Computed values

When FeNiCl<sub>4</sub> [No. 12] (+1.6% uniaxial strain along [010]) is calculated with rev-vdW-DF2, the magnetic moment is 1.00 μB per atom.

When antifluorite K<sub>2</sub>Te (+1.8% shear strain between [001] and [110]) is calculated with GW (G₀W₀@PBE), the computed E<sub>g</sub> (direct) is 3.663 eV.

When HfSiO<sub>4</sub> [No. 3] is calculated with DFT-PBEsol, the calculated density is 4.547 g/cc, the mean NN distance is 1.709 Å, the unit-cell parameter a is 5.580 Å, the lattice parameter b is 5.764 Å, the c-axis length is 9.346 Å and the ∠(a, c) of the conventional cell is 99.56 deg. In the lab, HfSiO4 (hafnon, zircon type, I41/amd) shows a density of 7 g/cm³.

We ran DFT-PBE on anatase TiO<sub>2</sub> [No. 141] (+2% uniaxial strain along [001]) (remark: without LO-TO splitting) and found that its highest Γ-point phonon frequency is 610 cm-1. In the lab, unstrained TiO2 (anatase, I41/amd) shows a highest zone-centre phonon of 639 cm⁻¹ (powder, Raman).

When Cd<sub>2</sub>SSe [No. 156] is calculated with HSE03, the computed E<sub>g</sub> (direct) is 1.575 eV.

We ran DFT-PBEsol on Hf<sub>2</sub>Mo<sub>2</sub>CN<sub>3</sub> [No. 187] (-1.5% uniaxial strain along [11-20]) and found that its unit-cell parameter a is 2.968 Å, its c-axis length is 11.41 Å, its calculated density is 11.61 g/cc, its mean NN distance is 2.215 Å, its minimum first-shell coordination distance d<sub>min</sub> of Hf is 2.243 Å and its longest center-to-vertex distance in the Hf coordination polyhedron is 2.247 Å.

When Ti<sub>2</sub>InCN<sub>2</sub> [No. 8] (-1% uniaxial strain along [100]) is calculated with PET-OMat-S (machine-learned potential), the cell volume per atom is 11.0 Å3/atom.

When pilsenite (Bi<sub>4</sub>Te<sub>3</sub>) [No. 166] (-1.5% biaxial strain in the (0001) plane) is calculated with DFT-PBE, the computed E<sub>gap</sub> is 0.00 eV.

We ran vdW-DF2 on PbCd4Se5 [Imm2] and found that its hole eff. mass (directional harmonic avg.) is 2.417 m_e.

We ran DFT-PBEsol on Nb<sub>4</sub>AsP<sub>3</sub> [No. 5] (+1.6% biaxial strain in the (001) plane) and found that its strain energy per atom is 10.63 meV/atom and its average in-plane stress (σ<sub>xx</sub> + σ<sub>yy</sub>)/2 (tensile > 0) is 6.629 GPa.

We ran DFT-PBEsol on inverse perovskite Ca<sub>3</sub>PbO (+2% uniaxial strain along [110], other dimensions held) (remark: without LO-TO splitting) and found that its highest Γ-point phonon frequency is 284 cm-1.

When Zn<sub>2</sub>Si<sub>2</sub>Se<sub>3</sub>Te<sub>3</sub> [No. 8] is calculated with RPBE+D3 (remark: doubtful: it includes the strain energy of another functional's geometry), the ΔE<sub>f</sub> is -0.15 eV per atom.